Calculated properties

At the PET-MAD-S 1.6 (machine-learned potential) level, BeGeCTe (space group No. 24) (remark: without LO-TO splitting) shows a highest-frequency Γ mode without LO–TO splitting of 610 cm-1.
According to PET-OMat-S (machine-learned potential), NiCu2Li (space group No. 123) (cell parameters taken from NiCu2Zn) (remark: without LO-TO splitting) has a highest-frequency Γ mode without LO–TO splitting of 412 cm-1.
According to MACE-MPA-0 (machine-learned potential), CoNi2Cu2 (space group No. 160) (remark: without LO-TO splitting) has a highest-frequency Γ mode without LO–TO splitting of 257 cm-1.
At the PET-OMat-S (machine-learned potential) level, La3YAl4O12 (space group No. 229) (pressurized to 6 GPa) (remark: without LO-TO splitting) shows a highest-frequency Γ mode without LO–TO splitting of 769 cm-1.
At the SevenNet-0 (machine-learned potential) level, BaPbNb2O6 (space group No. 123) (remark: without LO-TO splitting) shows a highest-frequency Γ mode without LO–TO splitting of 611 cm-1.
Experiment gives unstrained Sb (rhombohedral beta-antimony, R-3m) a highest zone-centre phonon of 150.1 cm⁻¹ (Raman microscopy). At the SevenNet-l3i5 (machine-learned potential) level, rhombohedral antimony (-2.25% uniaxial deformation along [1-100], cell otherwise fixed) (remark: without LO-TO splitting) shows a highest-frequency Γ mode without LO–TO splitting of 149 cm-1.
At the PET-OMAD-S (machine-learned potential) level, InGaAlP3 (space group Imm2) (remark: without LO-TO splitting) shows a highest-frequency Γ mode without LO–TO splitting of 422 cm-1.
According to GGA-PBE, wurtzite cadmium selenide ((0001)-plane biaxial strain: +1.5%, cell clamped out of plane) (remark: without LO-TO splitting) has a highest-frequency Γ mode without LO–TO splitting of 166 cm-1.
Experiment gives unstrained MgSiN2 (wurtzite-derived orthorhombic, Pna21) a highest zone-centre phonon of 1026 cm⁻¹ (powder, Raman). According to PET-OMat-S (machine-learned potential), β-NaFeO2-type magnesium silicon nitride (under uniaxial strain of -1.2% in the [010] direction) (remark: without LO-TO splitting) has a highest-frequency Γ mode without LO–TO splitting of 936 cm-1.
According to GGA-PBE, ScAlN2 (space group P3m1) (remark: without LO-TO splitting) has a highest-frequency Γ mode without LO–TO splitting of 735 cm-1.
At the GFN1-xTB (tight binding) level, SbB3N4 (space group Pmm2) (remark: without LO-TO splitting) shows a highest-frequency Γ mode without LO–TO splitting of 1608 cm-1.
According to MACE-MPA-0 (machine-learned potential), lithium bismuthide (Li3Bi) (space group No. 225) (cell parameters taken from Li3Zn) (remark: without LO-TO splitting) has a highest-frequency Γ mode without LO–TO splitting of 378 cm-1.